| formula | space group | case | theory | remark | result | lab value |
|---|---|---|---|---|---|---|
| Pd6Ge2Si | P-6, no. 174 | - | GGA-PBEsol | - | heat of formation -0.6 eV/atom | - |
| B3 AgBr | - | (001) biaxial strain, ε∥ = +1.5%, ε⊥ = 0 | GGA-PBE | - | conduction-band effective mass 0.22 m0 | unstrained AgBr (Fm-3m): electron mass = 0.29 m_e |
| HfZrGe2O8 | I-4, no. 82 | - | revTPSS | doubtful | directional harmonic mean hole mass ⟨1/mh*⟩⁻¹ 1.401 m0 | - |
| ordered Cd0.25Hg0.75Br2 | P-42m, no. 111 | - | r2SCAN+D3(BJ) | - | calculated lowest direct bandgap 1.867 eV | - |
| InAlHf2O6 | P4/mmm, no. 123 | - | r²SCAN | - | crystallographic density Dx 7.501 g/cc; average nearest-neighbor distance 2.153 angstrom; a 4.037 angstrom; c-axis length 8.080 angstrom; average nearest-neighbor distance at the 20-coordinate In site 3.263 angstrom | - |
| AlVSe4 | I-4, no. 82 | - | GGA-PBE | - | calculated band-gap energy 0.3 eV | - |
| Ca2SnSb | Amm2 | +2.4% biaxial strain in the (010) plane | MACE-MPA-0 (machine-learned potential) | - | volume per atom 31 A^3/atom | - |
| FeO | Fm-3m, no. 225 | - | r²SCAN | - | calculated band-gap energy 0.0 eV | - |
| CoAgSi2 | Pmc21 | - | GGA-PBEsol | - | longest Co bond length in the first coordination shell 2.394 angstrom | - |
| In3Ga4P7 | R3m, no. 160 | - | GGA-PBEsol | - | calculated band-gap energy 0.7 eV | - |
| B2 YZn | - | - | GGA-PBE | - | Debye temperature derived from elastic moduli 283.2 K | Debye temperature = 307 K (from the elastic constants, on a single crystal) |
| zinc-blende GaAs | F-43m, no. 216 | (110) biaxial strain, ε∥ = +2%, ε⊥ = 0 | PBE+D3 | - | calculated band-gap energy 0.0 eV | unstrained GaAs (F-43m): band gap = 1.42 eV (300 K, bulk) |
| HS | F-43m, no. 216 | - | rev-vdW-DF2 | - | heat of formation 0.7 eV/atom | - |
| ordered Zr0.5Ti0.5Ge | Pmn2_1, no. 31 | - | PET-OMat-S (machine-learned potential) | - | lowest zone-centre optic mode frequency (negative when imaginary) 100.9 cm^-1 | - |
| CrMoN2 | Pmm2, no. 25 | - | GGA-PBE | - | volume per atom 9 A^3/atom | - |
| ordered AlTe0.5Se0.5 | R3m, no. 160 | - | LDA | - | heat of formation -0.5 eV/atom | - |
| Ga2AlSbAs2 | Cm, no. 8 | - | LDA | - | volume per atom 24 A^3/atom | - |
| MnFeNi6 | P4/mmm, no. 123 | biaxial ε∥ = -1.2%, (110) plane | GGA-PBE | - | a 3.551 angstrom; c-axis length 7.026 angstrom; crystallographic density Dx 8.680 g/cc; average nearest-neighbor distance 2.480 angstrom; shortest bond length from Ni to its first coordination sphere 2.478 angstrom; longest Ni bond length in the first coordination shell 2.536 angstrom | - |
| MoO3 | - | 2D slab | HSE06@PBE | - | electron affinity (EA) 6.1 eV | - |
| Zn2SnSiO6 | R3, no. 146 | biaxial ε∥ = +2.4%, (0001) plane | PET-MAD-S 1.6 (machine-learned potential) | - | E(ε) − E(0) 16.21 meV atom⁻¹; ⟨σ∥⟩ (tension positive) 10.39 GPa | - |
| NaInW2O8 | P2, no. 3 | - | PET-OMAD-S+D3(BJ) (machine-learned potential) | - | modulus of rigidity (Hill average) 44.95 GPa; Hill Young's modulus EH 119.8 GPa; Voigt-Reuss-Hill Poisson ratio ν_VRH 0.333; longitudinal sound speed in the polycrystalline material 4.948 km/s; polycrystalline transverse sound velocity 2.475 km/s; Debye temperature derived from elastic moduli 361.6 K | - |
| BiTaO4 | Cmmm, no. 65 | - | PET-OMAD-S (machine-learned potential) | - | volume per atom 14 A^3/atom | BiTaO4 (Pnna): volume = 13.72 Å³/atom (diffraction) |
| Ge3Sb4 | I-43d, no. 220 | - | SevenNet-l3i5 (machine-learned potential) | - | longitudinal sound speed in the polycrystalline material 1.621 km/s; polycrystalline transverse sound velocity 0.905 km/s; Debye temperature derived from elastic moduli 98.01 K | - |
| Co3NiGeSi3 | Pm, no. 6 | - | PET-OMat-S (machine-learned potential) | - | incompressibility 172 GPa | - |
| LaAgSb2 | P4/nmm | - | LDA | - | volume per atom 25 A^3/atom | - |
| Bi5SbAs6 | Cm, no. 8 | - | r²SCAN | - | density of states N(E) averaged over approximately EF ± 0.4 eV 0.167 states/eV per atom | - |
| Ti3Mo3Co7 | R3m | +1.5% biaxial strain in the (11-20) plane | GGA-PBEsol | - | density of states N(E) averaged over approximately EF ± 0.4 eV 1.397 states/eV per atom; E(ε) − E(0) 7.642 meV atom⁻¹; ⟨σ∥⟩ (tension positive) 6.395 GPa | - |
| SrYCo4C4 | F222 | -3% biaxial strain in the (001) plane | GGA-PBEsol | - | density of states N(E) averaged over approximately EF ± 0.2 eV 0.712 states/eV per atom; E(ε) − E(0) 18.89 meV atom⁻¹; ⟨σ∥⟩ (tension positive) -8.916 GPa | - |
| ZrReSe4 | - | 2D slab | MS2 | - | density of states N(E) averaged over approximately EF ± 0.2 eV 0.320 states/eV per atom | - |
| In2Ga2Al3P7 | I-4m2, no. 119 | -3% [001] uniaxial strain | r²SCAN | - | directional harmonic mean hole mass ⟨1/mh*⟩⁻¹ 0.406 m0 | - |
| KScZr2O6 | P4/mmm, no. 123 | - | optB88-vdW | - | volume per atom 14 A^3/atom | - |
| Fe6PtNi | P4/mmm, no. 123 | - | r²SCAN | - | magnetic moment 2.3 μB per atom | - |